Computed values

With PBEsol, we obtain for cubic antiperovskite Ca₃PbN an electrical resistivity at 300 K of 58.5 μΩ cm. Experimentally, Ca3PbN (Pm-3m) has a resistivity of 500 μΩ cm (polycrystal, 295 K, four-probe).

Calculations on fluorite-type ScH2 (Fm-3m) with r²SCAN yield an electrical resistivity at 300 K of 14.8 μΩ cm.

With PBEsol, we obtain for fluorite-type platinum dialuminide an electrical resistivity at 300 K of 6.8 μΩ cm.

With r²SCAN, we obtain for ScRuSi (P-62m) an electrical resistivity at 300 K of 89.2 μΩ cm.

With r²SCAN, we obtain for YbAu2In (Fm-3m) an electrical resistivity at 300 K of 17.5 μΩ cm.

Calculations on La2IrI (P-3m1) with PBEsol yield an electrical resistivity at 300 K of 67.0 μΩ cm.

With PBEsol, we obtain for Pt₂CuZn (P4/mmm) an electrical resistivity at 300 K of 5.0 μΩ cm.

Calculations on LiLaAu2P2 (P-3m1) with r²SCAN yield an electrical resistivity at 300 K of 57.6 μΩ cm.

With PBEsol, we obtain for La2AlSiH3 (Pm) an electrical resistivity at 300 K of 27.9 μΩ cm.

With PBEsol, we obtain for ThPd₂Ge₂ (I4/mmm) an electrical resistivity at 300 K of 22.1 μΩ cm.

Calculations on Li2ZnGa (F-43m) with PBEsol yield an electrical resistivity at 300 K of 6.7 μΩ cm.

With PBEsol, we obtain for Pt2CuAu (R-3m) an electrical resistivity at 300 K of 3.8 μΩ cm.

Calculations on LiPd₄InSi (P4/mmm) with r²SCAN yield an electrical resistivity at 300 K of 7.4 μΩ cm.

Calculations on delafossite platinum cobaltate with PBEsol yield an electrical resistivity at 300 K of 4.0 μΩ cm. When it is measured, the resistivity is 2.1 μΩ cm (delafossite, single crystal, in the basal plane, 295 K, four-probe a.c. transport).

Calculations on YZnSi (P6̄m2) with PBEsol yield an electrical resistivity at 300 K of 21.2 μΩ cm.

With PBEsol, we obtain for LaPd2Al3 (P6/mmm) an electrical resistivity at 300 K of 16.5 μΩ cm.

Calculations on Lu₄SnCN₂ (P3m1) with PBEsol yield an electrical resistivity at 300 K of 38.7 μΩ cm.

Calculations on InP3 (R-3m) with r²SCAN yield an electrical resistivity at 300 K of 78.5 μΩ cm.

With PBEsol, we obtain for V₄AuAlC₂ (P6̄m2) an electrical resistivity at 300 K of 19.8 μΩ cm.

With PBEsol, we obtain for SrCaN (R3m) an electrical resistivity at 300 K of 10.8 μΩ cm.

Calculations on YInSn₂ (P4/mmm) with r²SCAN yield an electrical resistivity at 300 K of 15.1 μΩ cm.

With r²SCAN, we obtain for Pd₅TlP (P4/mmm) an electrical resistivity at 300 K of 13.8 μΩ cm.

Calculations on La₂Cu₂Cl (P6̄m2) with PBEsol yield an electrical resistivity at 300 K of 120.3 μΩ cm.

With r²SCAN, we obtain for CaPt₂Zn₂ (I4/mmm) an electrical resistivity at 300 K of 11.1 μΩ cm.